Calculated properties

| crystal | space group | system | observed | functional | remark | result |
|---|---|---|---|---|---|---|
| CaPdP2O6 | R3 | - | - | GGA-PBEsol | doubtful | hole mass (harmonic mean over directions) 2.981 m_e |
| CuAg | #191 | - | - | optB86b-vdW | - | lowest optical phonon at the zone centre (negative if imaginary) -63.24 cm⁻¹ |
| antimony selenide | #43 | - | Sb2Se3 (Pnma): volume 26.92 Å³/atom (diffraction) | HSE06 hybrid DFT | - | volume 31.4 Å³ per atom |
| PtSeSO$_{8}$ | #8 | +0.8% equibiaxial strain in (010) | - | r²SCAN+D3(BJ) | - | calculated band gap 2.27 eV |
| CuInTe2 | R3m | - | CuInTe2 (I-42d): bulk modulus 36 GPa | GGA-PBEsol | - | bulk modulus 49 GPa |
| BaCaAu$_{2}$Ag$_{2}$ | #164 | pressure: 4 GPa | - | MS-B86bl | - | density of states within about 0.2 eV of the Fermi level 0.299 states/eV per atom |
| SrScZn$_{2}$Ga$_{2}$ | #164 | - | - | GGA-PBEsol | - | bulk modulus 62 GPa |
| platinum | #225 | +3% uniaxial deformation along [001] | unstrained Pt (Fm-3m): plasma energy 5.1 eV; unstrained Pt (fcc, Fm-3m): plasma energy 5.15 eV (optical) | WC | - | density of states within about 0.2 eV of the Fermi level 1.826 states/eV per atom; mean Fermi velocity 4.188 10⁵ m/s; Drude plasma energy (mean over directions) 8.732 eV; Drude plasma energy (in the basal plane) 8.769 eV; Drude plasma energy (along c) 8.657 eV; resistivity times mean free path, ρλ (mean over directions) 3.555 10⁻¹⁶ Ω m² |